DFT results

| crystal | symmetry | case | functional | remark | result | lab value |
|---|---|---|---|---|---|---|
| Zn5Sc | F-43m | - | PET-OMat-S (machine-learned potential) | - | elastic constant C11 53.87 GPa; elastic constant C12 79.85 GPa; elastic constant C44 18.13 GPa | - |
| cubic perovskite strontium ferrate(IV) | - | under biaxial strain of +3% in the (110) plane | SOGGA | - | net magnetic moment 0.69 μB/atom | unstrained SrFeO3 (Pm-3m): saturation moment per atom = 0.7 μB (in a saturating field, 4 K, pulsed-field magnetization along [111]) |
| NiZrGe | P63mc | - | PET-OMat-S (machine-learned potential) | - | volume 16.1 Å³/atom | - |
| C54 titanium disilicide | - | +2.4% [100] uniaxial strain | DFT (PBEsol) | without LO-TO splitting | highest zone-center phonon frequency 435 cm-1 | - |
| AuCuCa2O4 | P4/mmm | - | hybrid DFT (HSE06) | - | elastic constant C33 203.6 GPa; elastic constant C44 19.88 GPa; Poisson's ratio (Hill average) 0.322 | - |
| Sr2PdPtAg2Ge4 | C222 | - | PBEsol+DMFT | - | largest lasting moment of a d shell in the paramagnet 0.008 μB; largest instantaneous moment of a d shell 0.654 μB; mass enhancement of the quasiparticles 1.002 | - |
| Ga2CaSe2Te2 | C2 | - | r²SCANh | - | calculated smallest direct gap 2.824 eV | - |
| yttrium indium oxide | R3c | - | HSEsol | - | bulk modulus 166 GPa | - |
| Hg7S2Se2Te3 | C2/m | - | MACE-MPA-0 (machine-learned potential) | - | volume 26.3 Å³/atom | - |
| Ru3Mo | P63/mmc | in the MoCo3 lattice | WC | - | calculated band gap 0.00 eV | - |
| C2ClNO | P-1 | - | HSE06+D3(BJ) | without LO-TO splitting | highest zone-center phonon frequency 2363 cm-1 | - |
| GaInTe | P3m1 | +1% [0001] uniaxial strain | PET-OMAD-S (machine-learned potential) | - | lowest optical phonon at the zone centre (negative if imaginary) 71.49 cm⁻¹ | - |
| EuMnSbF | Pmmn | at 4.5 GPa | DFT (r2SCAN) | - | lowest optical phonon at the zone centre (negative if imaginary) 74.78 cm⁻¹ | - |
| In5B2AsSb6 | R3m | - | DFT (PBEsol) | - | volume 28.7 Å³/atom | - |
| sodium hydrosulfide | P21/m | - | PET-OMat-S (machine-learned potential) | without LO-TO splitting | highest zone-center phonon frequency 2559 cm-1 | - |
| Cu8NiCo3 | P-3m1 | - | HSEsol | - | density of states within about 0.4 eV of the Fermi level 0.281 states/eV per atom; spin polarisation near the Fermi level -18.98 %; largest spin moment on one atom 2.163 μB | - |
| Pt2MnSc | I4/mmm | - | DFT (PBEsol) | - | density of states within about 0.2 eV of the Fermi level 0.496 states/eV per atom; mean Fermi velocity 4.344 10⁵ m/s; spin polarisation near the Fermi level -46.21 %; shear modulus (Hill average) 74.93 GPa; Young's modulus (Hill average) 196.2 GPa; elastic constant C11 232.3 GPa | - |
| GaHg2AgS4 | I-42m | - | r²SCAN+D3(BJ) | - | calculated band gap 0.57 eV | - |
| W2TiN3 | Cm | - | DFT (r2SCAN) | - | lattice constant a 7.484 Å; lattice constant b 2.857 Å; lattice constant c 5.683 Å; density 12.78 g/cm³; mean distance to the nearest neighbour 2.149 Å; β of the conventional cell 101.9 ° | - |
| cubic cadmium sulfide | F-43m | +1.6% [111] uniaxial strain | DFT (r2SCAN) | - | mean electronic relative permittivity 5.507; long-wavelength refractive index (mean over directions) 2.347 | unstrained CdS (hawleyite, F-43m): refractive index = 2.5 (at 589 nm); unstrained CdS (zincblende, F-43m): electronic permittivity = 5.27 |
| WNb4 | I4/m | under biaxial strain of -0.75% in the (001) plane | DFT (r2SCAN) | - | lowest optical phonon at the zone centre (negative if imaginary) 146.2 cm⁻¹ | - |
| SnGe4Si | P3m1 | - | PET-OMAD-S (machine-learned potential) | - | formation energy 0.05 eV/atom | - |
| C15 Zn2Mg | Fd-3m | - | DFT (LDA) | - | density of states within about 0.2 eV of the Fermi level 0.238 states/eV per atom | - |
| AlGaIn2Sb4 | Pmm2 | - | hybrid DFT (HSE06) | - | calculated smallest direct gap 0.749 eV | - |